Simulation summary

compound; space group; system; method; remark; result; experiment
rutile germanium oxide; -; rutile-type starting structure; r2SCAN; doubtful: it includes the strain energy of another functional's geometry; relative energy vs. the Pbcn polymorph -36.29 meV atom⁻¹; -
TlAuI4; P21/c; biaxial ε∥ = +1%, (001) plane; LDA; -; computed bandgap energy 0.00 eV; -
Ga3Al3N4P2; Amm2; -; PBE+D3(BJ); -; V/N 14.0 A^3/atom; -
hcp Ni; P63/mmc; -; r2SCAN; -; total magnetic moment per atom 0.70 μ_B/atom; Ni (Fm-3m): saturation moment per atom 0.616 μB (near 0 K)
CdPbSSe; Pmm2; -; r2SCAN; -; conduction-band effective mass 0.45 m0; -
Ga2VTaBe2; P-6m2; -; PBE; -; electronic density of states near the Fermi level (within about 0.2 eV) 0.606 states/eV per atom; -
2H-WS2; P63/mmc; -1.5% biaxial strain in the (0001) plane; rVV10; -; min. optical phonon freq. at Γ (imag. as negative) 24.38 cm^-1; -
MoSiC2; P63mc; -; PBEsol; -; V/N 11.5 A^3/atom; -
cubic strontium titanium oxide; Pm-3m; uniaxial strain ε = -0.8% along [111]; rigid-ion Morse (force field); without LO-TO splitting; highest-frequency Γ mode without LO–TO splitting 698 cm^-1; unstrained SrTiO3 (cubic perovskite, Pm-3m): highest zone-centre phonon 546 cm⁻¹ (earlier experimental reports)
VTiO4; Pc; -; PBE; -; E_f -2.68 eV/atom; -
wurtzite SiGe; P63mc; -; GFN1-xTB (tight binding); -; "G_VRH 37.86 GPa; Young's modulus E in the Hill approximation 97.35 GPa; relative energy vs. the P3m1 polymorph 13.85 meV atom⁻¹; Hill-averaged Poisson ratio 0.285; Vickers hardness (empirical model) 5.717 GPa"; -
TaNbO5; P2/m; -; SevenNet-l3i5+D3(BJ) (machine-learned potential); -; V/N 14.1 A^3/atom; -
Ti3SiO8; R-3; on the lattice of Sn3SiO8; HSE06; -; computed lowest direct band-gap energy E_dir 3.165 eV; -
LuNiP; F-43m; -; r2SCAN; -; V/N 16.5 A^3/atom; -
K3NaMnO4; C2/c; -; r2SCAN; -; largest local magnetic moment (spin contribution) 3.370 Bohr magnetons; -
Zn2EuSb2; P-3m1; 6 GPa; PBE; -; largest local magnetic moment (spin contribution) 6.767 Bohr magnetons; -
TaNbW2; F-43m; -; PET-OMAD-S (machine-learned potential); -; E_f -0.05 eV/atom; -
NiNa2GeO4; P-3m1; -; PET-OMat-S (machine-learned potential); without LO-TO splitting; highest-frequency Γ mode without LO–TO splitting 534 cm^-1; -
Bi2SrBa3; Immm; biaxial ε∥ = +0.75%, (010) plane; LDA; -; electronic density of states near the Fermi level (within about 0.2 eV) 0.362 states/eV per atom; -
EuZnGe; Immm; -; PBEsol; -; V/N 21.4 A^3/atom; -
Pt4GeSi3; Pm; -; PBEsol; -; V/N 15.3 A^3/atom; -
Co2CuAl; P4/mmm; -; revPBE; doubtful: it includes the strain energy of another functional's geometry; E_f -0.10 eV/atom; -
hexagonal boron nitride; -; -; rev-vdW-DF2; -; V/N 8.9 A^3/atom; volume 9.04 Å³/atom (diffraction)
In2AuPd2Ag; P3m1; biaxial ε∥ = -0.8%, (11-20) plane; PBEsol; -; V/N 16.9 A^3/atom; -
Sn5Ge3; P-43m; biaxial ε∥ = -1.2%, (001) plane; GFN1-xTB (tight binding); -; V/N 29.3 A^3/atom; -
B32 GaLi; -; -; LDA; -; E_f -0.39 eV/atom; formation enthalpy -69 kJ/mol (by direct reaction calorimetry)
TaZnLaSrO6; F-43m; -; PBE; -; "unit cell dimension a 8.074 angstrom; mass per unit volume 7.179 g/cm³; average nearest-neighbor distance 2.161 angstrom"; -
B2AlAsSb2; P3m1; -; r2SCAN; -; "elastic stiffness constant C13 34.21 GPa; elastic stiffness constant C33 213.3 GPa; elastic stiffness constant C44 56.31 GPa"; -
GeSi3C3Sn; P3m1; -; PET-OMat-S (machine-learned potential); -; "elastic stiffness constant C44 50.86 GPa; Hill-averaged Poisson ratio 0.277; Vickers hardness (empirical model) 10.14 GPa; polycrystalline longitudinal elastic wave velocity vl 6.914 km s⁻¹; polycrystalline transverse sound velocity 3.841 km s⁻¹; θD^el 525.8 K"; -
BaRu2Bi2; I4/mmm; -; revPBE; -; computed bandgap energy 0.00 eV; -
HfZrO4 (hafnium zirconate); P-4m2; strained +3.6% in shear between [001] and [110]; PBEsol; doubtful; static dielectric constant κ 48.8; Hf0.5Zr0.5O2 (alloy, Pca21): static permittivity 36 (10 nm film, 1 kHz, zero bias, oxygen-rich (10 s ozone dose), ferroelectric, small-signal capacitance)
cubic perovskite cesium strontium trifluoride; -; -; PBEsol; -; V/N 21.2 A^3/atom; -